Computed values

Formula  Space group  Case  Functional  Result  experiment
Ru$_2$Ge$_3$  No. 116  sulfur dopant on a germanium site (5-fold site), substituted fraction x = 1/24  DFT-r2SCAN  length of lattice vector a 5.742 angstrom; c 9.257 angstrom; average bond length at the dopant site (2 nearest neighbors) 2.361 angstrom; relative change in volume per atom 0.003 %  -
Ag$_3$TeSe$_3$Br  No. 160  sulfur dopant on a selenium site, substituted fraction x = 1/12  DFT-HSE06  length of lattice vector a 8.216 angstrom; c 11.93 angstrom; average bond length at the dopant site (4 nearest neighbors) 2.525 angstrom; relative change in volume per atom -0.894 %  -
In$_4$Ga$_3$N$_7$  No. 119  -  DFT-r2SCAN  length of lattice vector a 3.368 angstrom; c 33.74 angstrom  -
YZnNiGe2  I-4m2  -  DFT-r2SCAN  length of lattice vector a 4.016 angstrom; c 10.39 angstrom  -
Ca$_6$GeO$_8$  No. 225  -  DFT-r2SCAN  length of lattice vector a 9.399 angstrom  -
L12 TaIr$_3$  No. 221  indium dopant on an iridium site, substituted fraction x = 1/24  DFT-r2SCAN  length of lattice vector a 3.913 angstrom; average bond length at the dopant site (12 nearest neighbors) 2.823 angstrom; relative change in volume per atom 1.178 %  -
Ti$_2$Ag  No. 139  -  DFT-r2SCAN  length of lattice vector a 2.930 angstrom; c 11.94 angstrom  a = 2.95 Å (MoSi2 type (C11b))
FeTi$_2$O$_5$  No. 63  -  DFT-HSE06  length of lattice vector a 3.720 angstrom; lattice parameter b 9.770 angstrom; c 10.10 angstrom; density 4.190 g/cm^3; mean nearest-neighbour distance 1.882 angstrom; shortest interatomic contact 1.802 angstrom  a = 3.756, b = 9.812, c = 10.093 Å (diffraction, on the paper's own axes)